Crystal, Space group, Case, measured, Theory, Remark, Result
PbB2SnO6, R-3, -, -, MACE-MPA-0 (machine-learned potential), -, bulk modulus 109 GPa
SnSi3Ge4, P-43m, -1.5% biaxial strain in the (111) plane, -, GFN1-xTB (tight binding), -, computed band gap 0.00 eV
CaPdCoSb₂, P4̄m2, -, -, optB86b-vdW, -, density of states within about 0.4 eV of the Fermi level 0.758 states/eV per atom; largest spin moment on one atom 0.905 μB
CeB₆, Pm3̄m, +1% uniaxial strain along [111], -, r²SCAN, doubtful, density of states within about 0.2 eV of the Fermi level 0.740 states/eV per atom; spin polarisation near the Fermi level 76.89 %
Cu₂TlGaS₄, I4̄, -, -, SevenNet-l3i5 (machine-learned potential), without LO-TO splitting, top optical phonon 305 cm-1
face-centered cubic Mo, -, -, -, DFT-LDA, -, density of states within about 0.2 eV of the Fermi level 1.225 states/eV per atom; mean Fermi velocity 5.608 10⁵ m/s
zinc-blende ZnTe, -, -, "shear modulus 23.4 GPa, Young's modulus 61.1 GPa, C11 71.3 GPa (300 K), C12 40.7 GPa (cubic), C44 31.2 GPa (cubic)", PET-MAD-S 1.6 (machine-learned potential), -, shear modulus (Hill average) 24.28 GPa; Young's modulus (Hill average) 62.21 GPa; elastic constant C11 68.47 GPa; elastic constant C12 36.88 GPa; elastic constant C44 32.38 GPa
BaPbTi₂O₆, Pmm2, -, -, GGA-PBE, -, density 6.416 g/cm³; mean distance to the nearest neighbour 2.025 Å; lattice constant a 3.908 Å; lattice constant b 7.806 Å; lattice constant c 4.550 Å; mean distance from the Pb site to its 4 nearest neighbours 2.481 Å